DFT-HSE06 run on Sr₂LaFe₃O₉ [P3̄m1], biaxial ε_∥ = -1%, (0001) plane finished: maximum site-projected spin moment = 3.891 Bohr magnetons; vs measured: unstrained Sr2LaFe3O9 (P-3c1): ordered moment = 2.53 μB (for Fe, 5 K, neutron powder diffraction)
PBEsol+DMFT run on Mo₃Pt₁₂Al [P4/mmm] finished: highest long-lived on-site d-electron moment in the paramagnetic (PM) phase = 1.037 Bohr magnetons, largest instantaneous d-shell moment m_inst = 2.051 Bohr magnetons, mass enhancement m*/m = 1.367
vdW-DF2 run on Cd₄ZnS₅ [R3m], biaxial ε_∥ = +1.6%, (0001) plane finished: calculated electronic band gap = 1.21 eV
GW (G0W0 from HSE06) run on indium digermanate [C2/m], under 9 GPa finished: calculated electronic band gap = 5.17 eV; vs measured: In2Ge2O7 (C2/m) at ambient pressure: band gap = 4.43 eV
r2SCAN+rVV10 run on Ta₆NbMo₅ [Immm] finished: cell volume per atom = 16.7 Å³ per atom
MACE-MPA-0 (machine-learned potential) run on Y₈CoAg₂ [C2/m] finished: enthalpy of formation = -0.13 eV per atom
DFT-PBEsol run on MgPtNiIn [F4̄3m] finished: DOS near E_F (about ±0.2 eV) = 0.510 states/eV per atom, average v_F = 6.689 10⁵ m/s
MACE-MPA-0 (machine-learned potential) run on Ba2Zn4Si3GeO14 [Pm] finished: enthalpy of formation = -2.46 eV per atom
r2SCAN+SOC run on BaNbP2 [R-3m] finished: DOS near E_F (about ±0.2 eV) = 0.613 states/eV per atom, average v_F = 3.721 10⁵ m/s
HSE06+D3 run on C₁₀H₈N₂S₂ [P2₁/c], under 1.5 GPa finished: a-axis lattice constant = 8.059 angstrom, lattice parameter b = 6.349 angstrom, lattice parameter c = 9.258 angstrom, mass per unit volume = 1.680 g cm⁻³, mean distance to the closest neighbouring atom = 1.235 angstrom, shortest S–neighbor distance in the first coordination shell = 1.716 angstrom
DFT-PBEsol run on MnFeGa [Pnma] finished: bulk modulus = 154 GPa
AFQMC run on KAsH₄ [C2] finished: cohesive energy of the solid = 2.174 eV per atom
WC run on B2 CoAl [Pm-3m] finished: enthalpy of formation = -0.62 eV per atom; vs measured: formation enthalpy = -26.4 kcal/mol (298 K)
DFT-PBEsol run on WMoCo [Imm2] finished: enthalpy of formation = 0.27 eV per atom
DFT-r2SCAN run on RbCuSe [P6₃/mmc] finished: orientationally averaged effective hole mass (harmonic average) = 0.211 m_e, median of the energy distribution of optical transitions = 4.382 eV
HSE03 run on KVN₂ [Fd3̄m] finished: cell volume per atom = 17.1 Å³ per atom
SevenNet-0 (machine-learned potential) run on Sr2CdSeO6 [Fm-3m] finished: Voigt–Reuss–Hill shear modulus = 41.26 GPa, polycrystalline Young's modulus (Hill) = 110.6 GPa, C11 = 194.2 GPa, C12 = 75.60 GPa, C44 = 32.25 GPa, ν (Hill average) = 0.340
DFT-r2SCAN run on V2CrRuN4 [P3m1], -3.6% uniaxial strain along [1-100], other dimensions held finished: mean distance to the closest neighbouring atom = 2.007 angstrom, shortest N–neighbor distance in the first coordination shell = 1.967 angstrom, longest N bond length in the first coordination shell = 2.155 angstrom
DFT-PBEsol run on BiO2 [C2/c], +1% biaxial strain in the (001) plane finished: m_e* = 0.59 m_e
DFT-HSE06 run on In3PAs2 [Imm2], +0.8% biaxial strain in the (001) plane finished: calculated electronic band gap = 0.60 eV; vs measured: unstrained In3PAs2 (alloy, F-43m): band gap = 0.7 eV (0 K, transmission edge and photoluminescence)
DFT-PBEsol run on Ti₃Fe₄Ga [P4/mmm], biaxial ε_∥ = +4.5%, (001) plane finished: cell volume per atom = 12.9 Å³ per atom
HSE06+D3 run on trigonal elemental selenium, shear strain of +2.25% between the [0001] and [11̄00] directions finished: calculated direct band gap = 2.353 eV, strain energy E_s = 0.575 meV/atom, stress in shear = 0.299 GPa; vs measured: unstrained Se (P3221): smallest direct gap = 1.95 eV (at an unstated temperature)
rev-vdW-DF2 run on TaReTe₄ [Amm2] finished: reflectance at 589 nm = 42.62 %, n at 589 nm = 4.273, absorption index k at 589 nm = 1.408, n at 193 nm = 1.497, absorption index k at 193 nm = 2.039
SevenNet-l3i5 (machine-learned potential) run on Ga₂AsSb [P3m1] finished: cell volume per atom = 26.6 Å³ per atom